| Crystal | Space group | System | Functional | Remark | Computed bandgap [eV] | measured |
|---|---|---|---|---|---|---|
| triclinic TeS | P1 | - | r²SCAN | doubtful: it relaxed to a cell whose proportions differ from the given one's by over 8% | 1.2 | - |
| rhombohedral Lu6MoO12 | R-3 | -2% uniaxial strain along [0001] | HSE06 | - | 3.3 | - |
| cubic Rb3TaTe4 | I-43m | - | DD-PBE0 | - | 2.5 | - |
| RbSrRhF6 | F-43m | - | HSE06 | - | 4.7 | - |
| orthorhombic plumbous chloride | - | - | r²SCAN | - | 4.3 | band gap 4.88 eV (orthorhombic, 298 K) |
| Mg3Hg5S8 | R3m | at 1 GPa | HSE06 | - | 1.3 | - |
| monoclinic InAlAsSb | P21/m | - | HSE06 | - | 0.0 | - |
| orthorhombic Lu4CO3 | Cmmm | -4.5% (001) biaxial strain | r²SCAN | - | 0.0 | - |
| In2AlPAs2 | P-3m1 | - | HSE06 | - | 0.0 | - |
| orthorhombic Al5As3Se3 | Pmm2 | under 1.5 GPa pressure | LDA | - | 1.1 | - |
| trigonal SrFe2Se6 | P-31m | - | optB86b-vdW+SOC | - | 0.0 | - |
| CoPd4Ni2Au | P4mm | - | PBEsol | - | 0.0 | - |
| orthorhombic SrAg2GeS4 | Pmn21 | -1.5% (100) biaxial strain | SCAN+rVV10 | - | 1.6 | unstrained SrAg2GeS4 (tetragonal Ag2BaGeS4 type, I-42m): band gap 1.73 eV (powder, diffuse reflectance) |
| monoclinic PbH4 | C2/c | - | HSE06+D3(BJ) | - | 4.9 | - |
| rhombohedral TaS2 (tantalum disulphide) | R-3m | uniaxial [11-20] strain of -3%, laterally clamped | HSE06+D3(BJ) | - | 0.0 | - |
| monoclinic Pb6CdSnSe8 | P2/m | - | TPSSh | - | 0.5 | - |